LaTh3C4 (Pm-3m) was studied in r²SCAN+rVV10, where its bulk modulus equals 136 GPa.
Within DFT (r2SCAN), InTe (P63/mmc) is found to have a bulk modulus of 15 GPa. In experiments on InTe (I4/mcm), the bulk modulus is 28.7 GPa (high-pressure diffraction).
HfW7 (C2/m, #12) was studied in DFT (r2SCAN), where its bulk modulus equals 282 GPa.
Cu2Ti3Ta2O13 (C2/c, #15) was studied in r²SCAN+U, where its bulk modulus equals 181 GPa.
Ta6MoN7 (P-6, #174) was studied in DFT (r2SCAN), where its bulk modulus equals 360 GPa.
Within DFT (r2SCAN), Sr2MgSe2F2 (I4/mmm, #139) is found to have a bulk modulus of 52 GPa.
Ca8Y4Cu3O6N6 (Immm, #71) was studied in DFT (r2SCAN), where its bulk modulus equals 122 GPa.
Within DFT (r2SCAN), Zr2Mn3Al9 (Cmcm, #63) is found to have a bulk modulus of 105 GPa.
FeRh3Zn2 (P-3m1, #164) was studied in DFT (r2SCAN), where its bulk modulus equals 204 GPa.
Within DFT (r2SCAN), ZrCoSn (P-62m, #189) is found to have a bulk modulus of 140 GPa.
IrPd11Au4Sn13Sb3 (P3m1) was studied in DFT (LDA), where its bulk modulus equals 127 GPa.
Within DFT (r2SCAN), Sc6HfSe8 (P4332, #212) is found to have a bulk modulus of 82 GPa.
HfNi (Pnma) was studied in DFT (r2SCAN), where its bulk modulus equals 161 GPa.
Within DFT (r2SCAN), CuNbO3 (C2/m, #12) is found to have a bulk modulus of 94 GPa.
Within DFT (r2SCAN), TiTa2ZnC2 (P63/mmc, #194) is found to have a bulk modulus of 198 GPa.
Ta2SiTe4 (P-1, #2) was studied in r²SCAN+rVV10, where its bulk modulus equals 42 GPa.
SrFe7Sc15InS32 (Cm, #8) was studied in DFT (r2SCAN), where its bulk modulus equals 77 GPa.
YBC (Cmcm, #63) was studied in DFT-PBEsol, where its bulk modulus equals 141 GPa.
WPd3 (P63/mmc, #194) was studied in DFT (r2SCAN), where its bulk modulus equals 241 GPa.
Within DFT (r2SCAN), ScCoGa (Pnma, #62) is found to have a bulk modulus of 95 GPa.
Within DFT (r2SCAN), Ca6Ag2SbTe9 (P-31m) is found to have a bulk modulus of 43 GPa.
FeGa (Pmna, #53) was studied in DFT (r2SCAN), where its bulk modulus equals 135 GPa.
Within DFT (r2SCAN), TiTa2Nb2Ni14Te (I4mm, #107) is found to have a bulk modulus of 188 GPa.
Within DFT (r2SCAN), NiSn (C2/m, #12) is found to have a bulk modulus of 129 GPa.
Ba2BiInSeS4 (Cmc21, #36) was studied in r²SCAN+rVV10, where its bulk modulus equals 45 GPa.
Sr2ZrTiO6 (P21/c, #14) was studied in DFT (r2SCAN), where its bulk modulus equals 172 GPa.
Within DFT (r2SCAN), Mg4HfSn4GeF30 (P-1, #2) is found to have a bulk modulus of 20 GPa.
BaLa2ZnTeSe4 (I4/mcm) was studied in r²SCAN+rVV10, where its bulk modulus equals 52 GPa.
ThHf2Se6 (P-31m, #162) was studied in r²SCAN+D4, where its bulk modulus equals 28 GPa.
Within DFT (r2SCAN), antiperovskite manganese nickel nitride is found to have a bulk modulus of 137 GPa.
Within DFT (r2SCAN), Ba2Zr10Sb2N5 (I-4m2, #119) is found to have a bulk modulus of 78 GPa.
Ni2Pt (C2/c) was studied in DFT (r2SCAN), where its bulk modulus equals 227 GPa.